{"compound": "tetragonal Hg5OS4", "space_group": "I-4m2, #119", "method": "HSE06", "calculated band gap Eg [eV]": 0.0}
{"compound": "tetragonal Co-Be compound CoBe3", "space_group": "I4/mmm, #139", "method": "r2SCAN", "formation energy [eV per atom]": -0.2}
{"compound": "Mg2InSbO6", "space_group": "R3", "system": "temperature: 300", "method": "HSE06", "HSE06 lattice thermal conductivity κ_lat in the c direction at room temperature from the phonon Boltzmann equation [W/mK]": 8.42}
{"compound": "rhombohedral nickel platinum fluoride NiPtF6", "space_group": "R-3, #148", "method": "r2SCAN", "phonon mean free path at which the normalized cumulative κL reaches 0.5 (BTE with r2SCAN, T = 300 K) [nm]": 38.1, "four-phonon scattering fraction for heat-carrying modes at room temperature from the Boltzmann transport equation with r2SCAN [%]": 7.3}
{"compound": "orthorhombic Ce-Zr-Pb compound CeZr2Pb", "space_group": "Cmcm, #63", "method": "r2SCAN", "formation energy [eV per atom]": -0.4}
{"compound": "orthorhombic magnesium cadmium zinc sulfide Mg2CdZn2S5", "space_group": "Imm2, #44", "method": "r²SCAN+rVV10", "net spin moment [μB/atom]": 0.0}
{"compound": "orthorhombic hafnium gallium nitride Hf3GaN", "space_group": "Cmcm, #63", "method": "r2SCAN", "minimum directional plasma frequency [eV]": 2.36, "plasma frequency maximized over polarization directions [eV]": 5.66, "a-axis plasma frequency [eV]": 5.66, "b-axis plasma frequency [eV]": 2.36, "c-axis plasma frequency [eV]": 3.54, "Fermi velocity (RMS average) [10⁵ m/s]": 4.72}
{"compound": "monoclinic calcium tungsten oxide Ca2WO5", "space_group": "P2_1/c, #14", "method": "HSE06", "calculated min. direct gap [eV]": 4.22, "calculated band gap with SOC [eV]": 4.16}
{"compound": "Sr3Ga3TaSi2O14", "space_group": "P321", "method": "r2SCAN", "mean atomic volume [Å³/atom]": 13, "observed": "volume 13.15 Å³/atom (diffraction)"}
{"compound": "Li5CuAl2", "space_group": "Pbam", "method": "linear response in r²SCAN", "electron-phonon coupling strength": 0.49}
{"compound": "defect chalcopyrite mercury thiogallate", "method": "r2SCAN", "remark": "without LO-TO splitting", "highest optical phonon frequency at Γ [cm^-1]": 363}
{"compound": "YSb3Te6", "space_group": "P21/m", "method": "r²SCAN+D4 with independent particles and HSE06's gap, where absorption reaches 1 per μm", "remark": "by direct transitions alone, 0.22 eV above the indirect gap", "absorption onset (α = 1 μm⁻¹) [eV]": 0.92}